Computed values

With PBEsol, we obtain for ZnSnCl₆ [#149] (remark: without LO-TO splitting) a maximum zone-center phonon frequency (no LO-TO splitting) of 297 1/cm.
With r2SCAN, we obtain for La₄AlSiNO₈ [#14] (remark: without LO-TO splitting) a maximum zone-center phonon frequency (no LO-TO splitting) of 1063 1/cm.
With MACE-MPA-0 (machine-learned potential), we obtain for CaAuLi3 [I4mm] (remark: without LO-TO splitting) a maximum zone-center phonon frequency (no LO-TO splitting) of 339 1/cm.
With MACE-MPA-0 (machine-learned potential), we obtain for Ti3Ni13 [P-6m2] (remark: without LO-TO splitting) a maximum zone-center phonon frequency (no LO-TO splitting) of 267 1/cm.
Calculations on MgAgInTe₃ [#8] with PET-MAD-S 1.6 (machine-learned potential) (remark: without LO-TO splitting) yield a maximum zone-center phonon frequency (no LO-TO splitting) of 262 1/cm.
With SevenNet-l3i5 (machine-learned potential), we obtain for Ru3PtNiAl5 [P4mm] (remark: without LO-TO splitting) a maximum zone-center phonon frequency (no LO-TO splitting) of 373 1/cm.
Calculations on Cr₃HfCN₃ [#123] with HSE06 (remark: without LO-TO splitting) yield a maximum zone-center phonon frequency (no LO-TO splitting) of 747 1/cm.
Calculations on GaBr₂I [#194] with PBEsol (remark: doubtful: it relaxed to a cell whose proportions differ from the given one's by over 8%; without LO-TO splitting) yield a maximum zone-center phonon frequency (no LO-TO splitting) of 202 1/cm.
With PBEsol, we obtain for Ta2NbMo5 [I4/mmm] (remark: without LO-TO splitting) a maximum zone-center phonon frequency (no LO-TO splitting) of 265 1/cm.
Calculations on CO2 [P42/mnm] (at 0.5 GPa) with PET-MAD-S 1.6+D3(BJ) (machine-learned potential) (remark: without LO-TO splitting) yield a maximum zone-center phonon frequency (no LO-TO splitting) of 2280 1/cm. In experiments on CO2 (alpha-CO2 (cubic), Pa-3), the highest zone-centre phonon is 2344 cm⁻¹ (film, 65 K, infrared transmission spectroscopy).
Calculations on Mg₄La₂PtAg [#38] with PBEsol (remark: without LO-TO splitting) yield a maximum zone-center phonon frequency (no LO-TO splitting) of 253 1/cm.
With PET-OMat-S (machine-learned potential), we obtain for HfTi₃C₂Se₂ [#156] (remark: without LO-TO splitting) a maximum zone-center phonon frequency (no LO-TO splitting) of 584 1/cm.
With SevenNet-0 (machine-learned potential), we obtain for Cr₄WC₄N [#166] (remark: without LO-TO splitting) a maximum zone-center phonon frequency (no LO-TO splitting) of 604 1/cm.
Calculations on LiAgIn₂Se₄ [#82] with HISS (remark: without LO-TO splitting) yield a maximum zone-center phonon frequency (no LO-TO splitting) of 322 1/cm.
With r2SCAN+rVV10, we obtain for MoSeTe [#12] (remark: without LO-TO splitting) a maximum zone-center phonon frequency (no LO-TO splitting) of 284 1/cm.
With PBEsol, we obtain for Ca₂ZrTaO₆ [#225] (remark: without LO-TO splitting) a maximum zone-center phonon frequency (no LO-TO splitting) of 860 1/cm.
With PET-OMat-S (machine-learned potential), we obtain for LaPtPdAl₂ [#129] (remark: without LO-TO splitting) a maximum zone-center phonon frequency (no LO-TO splitting) of 310 1/cm.
Calculations on LaCoAs₂ [#129] with MACE-MPA-0 (machine-learned potential) (remark: without LO-TO splitting) yield a maximum zone-center phonon frequency (no LO-TO splitting) of 256 1/cm.
Calculations on Ca₂NbO₄ [#139] with PBEsol (remark: without LO-TO splitting) yield a maximum zone-center phonon frequency (no LO-TO splitting) of 684 1/cm.
With MACE-MPA-0 (machine-learned potential), we obtain for Ru3Ni2Co2 [C2/m] (remark: without LO-TO splitting) a maximum zone-center phonon frequency (no LO-TO splitting) of 221 1/cm.
Calculations on NpP [Pm-3m] with HSE06 (remark: doubtful; without LO-TO splitting) yield a maximum zone-center phonon frequency (no LO-TO splitting) of 150 1/cm.
With PET-MAD-S 1.6 (machine-learned potential), we obtain for Na3AsS4 [Pmn21] (remark: without LO-TO splitting) a maximum zone-center phonon frequency (no LO-TO splitting) of 414 1/cm.
With MACE-MPA-0 (machine-learned potential), we obtain for Na₂TiWN₄ [#82] (remark: without LO-TO splitting) a maximum zone-center phonon frequency (no LO-TO splitting) of 903 1/cm.
Calculations on CsKZn₂As₂ [#164] with r2SCAN (remark: without LO-TO splitting) yield a maximum zone-center phonon frequency (no LO-TO splitting) of 238 1/cm.
With GFN1-xTB (tight binding), we obtain for In₄GaN₅ [#87] (remark: without LO-TO splitting) a maximum zone-center phonon frequency (no LO-TO splitting) of 354 1/cm.
With HSE06, we obtain for PbSiO₄ [#216] (remark: without LO-TO splitting) a maximum zone-center phonon frequency (no LO-TO splitting) of 1074 1/cm.
Calculations on Pd₂CoNi₄ [#44] with MACE-MPA-0 (machine-learned potential) (remark: without LO-TO splitting) yield a maximum zone-center phonon frequency (no LO-TO splitting) of 237 1/cm.
Calculations on HgGaSbSe [R3m] with PBEsol+D3(BJ) (remark: without LO-TO splitting) yield a maximum zone-center phonon frequency (no LO-TO splitting) of 246 1/cm.
Calculations on TiNb₂In [#131] with HSE06 (remark: without LO-TO splitting) yield a maximum zone-center phonon frequency (no LO-TO splitting) of 294 1/cm.
With EAM (force field), we obtain for PtPdNi₃ [#44] (remark: without LO-TO splitting) a maximum zone-center phonon frequency (no LO-TO splitting) of 273 1/cm.
With PET-MAD-S 1.6 (machine-learned potential), we obtain for Mg3BN3 [P4/mmm] (+0.75% biaxial strain in the (100) plane) (remark: without LO-TO splitting) a maximum zone-center phonon frequency (no LO-TO splitting) of 1739 1/cm.
With r2SCAN, we obtain for SrMg2Zn2 [I4/mmm] (remark: without LO-TO splitting) a maximum zone-center phonon frequency (no LO-TO splitting) of 240 1/cm.